Calculated properties

Boltzmann equation in the hybrid HSE06 gives Sr2ZnO3 (C2/c) a fractional contribution of the wave-like channel to κph at T = 300 K (BTE, HSE06 force constants) of 27.08 %, a lattice thermal conductivity anisotropy κ_max/κ_min at 300 K (HSE06) of 1.35, a smallest eigenvalue of the HSE06 κl tensor at 300 K of 1.60 W/m·K, a mode-averaged phonon linewidth normalized by frequency at 300 K with the HSE06 hybrid functional of 4.8 % and an orientationally averaged κph at T = 300 K from the BTE with HSE06 force constants of 1.93 W/m·K.

r²SCAN predicts that MgCoNi (Amm2) has a K0 of 128 GPa.

When CaAl2O4 (P21/c) is measured, the volume is 12.73 Å³/atom (diffraction). HSEsol gives monocalcium aluminate (P21) a volume per atom of 12.5 Å^3/atom.

r2SCAN+rVV10 predicts that SrZn2P2 (P-3m1) has a volume per atom of 20.2 Å^3/atom.